Calculations on Ba<sub>2</sub>Pd intermetallic (Pnma, no. 62) with r²SCAN yield a heat of formation of -0.42 eV atom⁻¹.

Calculations on the lithium gold oxide Li<sub>5</sub>AuO<sub>4</sub> (C2/m, no. 12) with PBE yield a heat of formation of -1.54 eV atom⁻¹.

With r2SCAN+rVV10, we obtain for the sodium manganese selenide NaMnSe<sub>2</sub> (Pm, no. 6) a calculated density of 4.00 g cm⁻³, a ΔE vs. competing phases of 190 meV atom⁻¹ and an energy of cohesion of 3.32 eV atom⁻¹.

Calculations on dolomite CaMg(CO<sub>3</sub>)<sub>2</sub> (R-3, no. 148) with HSE06 (remark: without LO-TO splitting) yield a highest Γ-point phonon frequency of 1492 1/cm. In the lab, CaMg(CO3)2 (R-3) shows a highest zone-centre phonon of 1441 cm⁻¹ (295 K, Raman).

Calculations on h-YFeO<sub>3</sub> (P6<sub>3</sub>/mmc, no. 194) with PBE yield a largest site-resolved magnetic moment of 3.33 Bohr magnetons, a magnetisation μ<sub>0M</sub> of 0.00 T and an energy of the lowest non-ferromagnetic order relative to the ferromagnetic state of -293 meV per magnetic atom. Experimentally, YFeO3 (Pnma) has a saturation magnetisation of 0.0105 T (orthoferrite, weak net moment).

With r2SCAN+U, we obtain for Mn<sub>2</sub>HF<sub>3</sub> (Cc, no. 9) a volume per atom of 12.4 A^3/atom.

Calculations on CaPd3As2 (P6/mmm) with r2SCAN+rVV10 yield a calculated density of 7.67 g cm⁻³, a ΔE vs. competing phases of 181 meV atom⁻¹, an energy of cohesion of 4.21 eV atom⁻¹ and a density of states at the Fermi energy of 0.57 per eV per atom.

With PBE, we obtain for hexagonal CsAlF<sub>4</sub> a heat of formation of -3.34 eV atom⁻¹.

With r2SCAN+rVV10, we obtain for PoSeS (P3m1, no. 156) a magnetic moment of 0.00 μ_B/atom.

Calculations on La<sub>3</sub>SbO<sub>4</sub>(OH) (R3m, no. 160) with r2SCAN+rVV10 yield a magnetic moment of 0.00 μ_B/atom.

Calculations on Cs2TiCl6 (Fm-3m) with r2SCAN+U+rVV10 yield a volume per atom of 29.1 A^3/atom. When it is measured, the volume is 29.64 Å³/atom (diffraction).

With r2SCAN+rVV10, we obtain for Bi<sub>2</sub>SeS<sub>2</sub> (Pnma, no. 62) a calculated bandgap of 1.44 eV.